Simulation summary

* Pt3Mg2O8 (R-3m): r2SCAN theoretical lowest direct bandgap 2.22 eV
* Na4O3 (P2/m): the Bethe-Salpeter equation (on r2SCAN's bands) E_b^BSE (lowest singlet exciton) 1.816 eV, energy of the first bright exciton relative to the lowest singlet exciton 653 meV, total oscillator strength density of the lowest-lying bright exciton 0.88 per nm³, oscillator strength of the first bright exciton along its strongest polarization direction 2.6 per nm³, singlet–triplet exchange splitting of the lowest exciton 1077.5 meV
* WNbCsO6 (Cc): DD-r2SCANH with spin-orbit coupling difference between the lowest direct and fundamental band gaps (E_dir − E_g) in DD-r2SCANH 0.24 eV
* OsReVTi (F-43m): r2SCAN heat of formation -0.6 eV/atom
* hexagonal AlCsF4 (P-62m): HSE06 heat of formation -3.5 eV/atom
* LiNaS (P4/nmm): HSE06 theoretical lowest direct bandgap 4.20 eV, density ρ 1.97 g/cc, decomposition energy (negative if stable) -8 meV/atom
* LiGa2Al (P4/mmm): PBEsol ρ_el-ph (T = 300 K, lowest-resistivity direction) 5.77 μΩ-cm, ratio of the largest to the smallest principal resistivity 1.05, Ziman resistivity ρ_e-ph at T = 77 K 0.92 μΩ-cm, phonon-limited TCR at 300 K 0.37 % per K, electron mean free time in the Drude model at 300 K 8.9 fs, Drude plasma frequency ω_p from PBEsol 9.68 eV
* TaTlO2I2 (Amm2): r2SCAN+rVV10 density ρ 7.34 g/cc, E_coh 4.90 eV/atom
* RbY(TeO3)2 (P21/c): r2SCAN average volume per atom 18 A^3/atom; vs expt.: RbY(TeO3)2 (Pnma): volume 17.90 Å³/atom (298 K, diffraction)
* Zr2Te3Cl8 (C2): HSE06+D3 theoretical lowest direct bandgap 1.74 eV, density ρ 3.54 g/cc, decomposition energy (negative if stable) 80 meV/atom
* CdBiO2Br (I4mm): r2SCAN+D3 heat of formation -1.3 eV/atom
* InCsO (R3m): r2SCAN+rVV10 frequency of the lowest Γ-point optical mode 60 cm⁻¹, top of the phonon spectrum at Γ with the LO–TO correction applied 419 cm⁻¹, frequency of the softest polar mode 60 cm⁻¹, zero-frequency birefringence 0.97